Computed values

crystal	space group	system	method	remark	result	observed
Ta3Nb5N8	P3m1	-1.5% biaxial strain in the (0001) plane	r2SCAN meta-GGA	-	ε⊥ (normal to the (0001) plane) 0.543 %	-
titanium aluminum oxide TiAl3O6	R3	-	rev-vdW-DF2	-	total magnetic moment per atom 0.10 μ_B/atom	-
Co3 Ge1 Ni1 Si1	Pm	-	SevenNet-0 (machine-learned potential)	-	V/N 11.2 Å³ per atom	-
willemite-II silicon nitride	I-43d	-	DFT (PBE)	-	crystal density 3.406 g/cm3; mean nearest-neighbour distance 1.757 Å; lattice parameter a 6.492 Å; shortest distance between silicon and a neighbouring atom 1.757 Å	Si3N4 (β, P63/m): density 3.2 g/cm³ (whisker)
zinc-blende AlP	F-43m	-	PBE+D3(BJ)	-	V/N 20.3 Å³ per atom	-
Ge1 Si1	Pmma	-1.2% biaxial strain in the (100) plane	GFN1-xTB (tight binding)	-	V/N 22.8 Å³ per atom	-
tetragonal germania	-	+1% biaxial strain in the (100) plane	DFT (PBE)	without LO-TO splitting	ω_max(Γ) 776 cm-1	unstrained GeO2 (rutile, P42/mnm): highest zone-centre phonon 870 cm⁻¹ (single crystal, B2g, Raman)
PdPt5Ge3	Amm2	at 4 GPa	DFT (PBE)	-	density of states within about 0.2 eV of the Fermi energy 0.224 states/eV per atom	-
hafnium titanium niobium nitride Hf2TiNbN4	Pmn2_1	-	PET-OMAD-S (machine-learned potential)	-	lowest optical phonon frequency at Γ (imaginary shown as negative) 92.89 cm-1	-
As1 Br1 V1	Cmmm	at 4 GPa	DFT (PBE)	-	density of states within about 0.4 eV of the Fermi energy 0.578 states/eV per atom; highest spin magnetic moment among all atomic sites 1.550 Bohr magnetons	-
C2 Si2 Sn1 Ta1	Imm2	-	r2SCAN meta-GGA	doubtful: it includes the strain energy of another functional's geometry	formation energy per atom 0.26 eV per atom	-
scandium indium aluminum nitride Sc2InAlN4	Cmmm	+2% uniaxial strain along [100]	DFT (PBEsol)	-	calculated minimum vertical band gap 0.811 eV	-
CaMg2PBi	P3m1	+3.6% biaxial strain in the (11-20) plane, other dimensions held	MACE-MPA-0+D3(BJ) (machine-learned potential)	-	lowest optical phonon frequency at Γ (imaginary shown as negative) 93.10 cm-1	-
indium lithium oxide InLiO	P4/mmm	-	DFT (PBE)	doubtful	density of states within about 0.2 eV of the Fermi energy 0.160 states/eV per atom	-
Br1 I1 Ni1	-	atomically thin sheet, +1% biaxial strain in its plane	DFT (PBE)	-	total magnetic moment per atom 0.67 μ_B/atom	-
white tin (tin)	-	-2.4% uniaxial strain along [110], other dimensions held	DFT (PBE)	without LO-TO splitting	ω_max(Γ) 130 cm-1	unstrained Sn (beta-Sn, body-centred tetragonal, I41/amd): highest zone-centre phonon 125.1 cm⁻¹ (300 K, Raman scattering)
C1 I1 Y1	-	atomically thin sheet, +2.25% uniaxial strain along a shortest lattice vector, other dimensions held	DFT-LDA	-	work function 4.68 eV	-
beta-iron monoboride	-	+2% biaxial strain in the (001) plane	revPBE	-	density of states within about 0.2 eV of the Fermi energy 0.796 states/eV per atom; spin polarization near EF -58.17 %; highest spin magnetic moment among all atomic sites 1.305 Bohr magnetons	unstrained FeB (Pnma): ordered moment 1.1 μB (for Fe, 4 K, magnetisation)
cadmium cobalt fluoride CdCoF4	P4/mmm	-	WC	-	total magnetic moment per atom 0.00 μ_B/atom	-
cadmium zinc sulfide CdZn2S3	I-4m2	-1% biaxial strain in the (001) plane	PBE+D3(BJ)	-	calculated minimum vertical band gap 1.588 eV	-
sodium nickel oxide Na2NiO2	Immm	-	vdW-DF-cx	-	ΔE relative to P-3m1 -296.2 meV atom⁻¹	-
BaSrHf2O6	P4/mmm	+1% biaxial strain in the (100) plane	DFT (PBEsol)	-	electron band mass 0.46 mₑ	-
vanadium tungsten oxide VWO5	Amm2	-	LAK	doubtful: it includes the strain energy of another functional's geometry	formation energy per atom -2.44 eV per atom	-
cubic cesium thallium trichloride	Fm-3m	+3% uniaxial strain along [111]	SevenNet-0 (machine-learned potential)	-	elastic strain energy 0.803 meV atom⁻¹; σ_uniaxial (tensile > 0) 0.248 GPa	-
Ge1 Si2	P-3m1	-	PET-MAD-S 1.6 (machine-learned potential)	-	bulk modulus 81 GPa	-
ZrGeO4 (zirconium germanate)	P4/nbm	-	MS2	-	calculated band gap 4.01 eV	-
zinc lead oxide ZnPb3O4	P4mm	-0.5% uniaxial strain along [100]	PBE+D3(BJ)	-	lowest optical phonon frequency at Γ (imaginary shown as negative) 28.34 cm-1; ⟨ε∞⟩ 6.334; orientationally averaged refractive index in the long-wavelength limit 2.517	-
InSb3S6	R3m	-	vdW-DF-C09	doubtful: it includes the strain energy of another functional's geometry	formation energy per atom -0.51 eV per atom	-
Ge1 Hf1 O8 Si2	Pm	-	HSE06 hybrid DFT	-	calculated minimum vertical band gap 5.798 eV	-
lead zirconium tin oxide Pb2ZrSnO6	P4mm	-2.25% biaxial strain in the (100) plane, other dimensions held	PET-OMat-S (machine-learned potential)	-	elastic strain energy 14.96 meV atom⁻¹; mean biaxial stress (tension positive) -7.832 GPa	-
zirconium niobium oxide ZrNbO4	P-4m2	-	DFT (PBEsol)	-	V/N 10.7 Å³ per atom	-
TeSe3	Fmmm	-	LAK	-	density of states within about 0.4 eV of the Fermi energy 0.445 states/eV per atom	-